| crystal | symmetry | case | theory | V/N [Å³/atom] | experiment |
|---|---|---|---|---|---|
| beta-quartz GeO2 | P6222 | - | PBE+D3 | 16.9 | GeO2 (P42/mnm): volume = 9.23 Å³/atom (diffraction) |
| SnGe6Pb | Pm | - | GFN1-xTB (tight binding) | 27.2 | - |
| Pt6PbSb | P4/mmm | under uniaxial strain of -1.5% in the [110] direction | RPBE | 17.7 | - |
| SnSi2O6 | C222 | at p = 4 GPa | rigid-ion Morse (force field) | 16.2 | - |
| lithium metaniobate (LiNbO3) | P4/mbm | - | SevenNet-l3i5 (machine-learned potential) | 11.9 | LiNbO3 (R3c): volume = 10.62 Å³/atom (293 K, diffraction) |
| Cu6Ir3Pt | P-6m2 | at 8 GPa | GGA-PBEsol | 12.5 | - |
| Ga3AlSb4 | Cm | - | PBEsol+D3(BJ) | 28.3 | - |
| NbWSe4 | P-6m2 | +2.4% biaxial strain in the (0001) plane | GFN1-xTB (tight binding) | 19.1 | - |